First-principles data

Crystal & Symmetry & System & observed & Method & Remark & Result \\
\hline
Lu2VAsO8 & I-4m2 & - & - & r2SCAN & - & longitudinal wave speed cL in a polycrystal 5.969 km/s; transverse sound velocity vt of the polycrystalline aggregate 3.093 km/s; Debye temperature ΘD from the average sound velocity 442.2 K \\
rock-salt BaS & - & - & band gap 3.78 eV (rock salt, indirect) & PBEsol & - & calculated widest DOS gap near the Fermi level EF 1.987 eV; calculated HOMO-LUMO energy gap ΔEHL 1.987 eV \\
paradamite (HZn₂AsO₅) & - & - & HZn2AsO5 (Pnnm): formation enthalpy -1402 kJ/mol (powder, 298.15 K, acid-solution calorimetry in 5 N HCl) & MACE-MPA-0 (machine-learned potential) & - & formation energy from the elements -1.5 eV atom⁻¹ \\
Ca₂OsH₆ & Fm3̄m, no. 225 & (111) surface, 12.4-Å-thick slab & - & r2SCAN & - & E_vac − E_VBM 3.9 eV \\
InAlS3 & R-3 & (10-10) surface, 5.5 Å film & - & PBE & - & E_vac − E_VBM 6.4 eV \\
InSbTe3 & R3m & sheet, 1 layer & - & revPBE+D3(BJ) & doubtful & E_vac − E_VBM 5.1 eV \\
hexagonal delafossite ScCuO₂ & - & (112̄0) surface, 8.0-Å-thick slab & - & HSEsol & - & E_vac − E_VBM 4.8 eV \\
lonsdaleite (C) & P63/mmc & (0001) surface, 18.7 Å film, hydrogen-capped & - & LAK & - & conduction band minimum below the vacuum level 0.5 eV \\